DFT results

Formula & Symmetry & Case & Functional & Result & measured \\
\hline
hcp Fe & #194 & biaxially strained by -0.75% in the (11$\bar{2}$0) plane & DFT-PBEsol & volume 10 A^3/atom & unstrained Fe (Im-3m): volume 11.64 Å³/atom (10 K, diffraction) \\
Ir2 Ni1 & #71 & - & DFT-PBEsol & density of states within about 0.2 eV of the Fermi energy 1.110 states/eV per atom; mean Fermi velocity ⟨v$_F$⟩ 3.647 10⁵ m/s; arithmetic mean of the Voigt and Reuss shear moduli 172.8 GPa; polycrystalline Young's modulus (Hill) 442.9 GPa; ν$_{VRH}$ 0.282; longitudinal acoustic velocity (polycrystalline average) 5.473 km s⁻¹ & - \\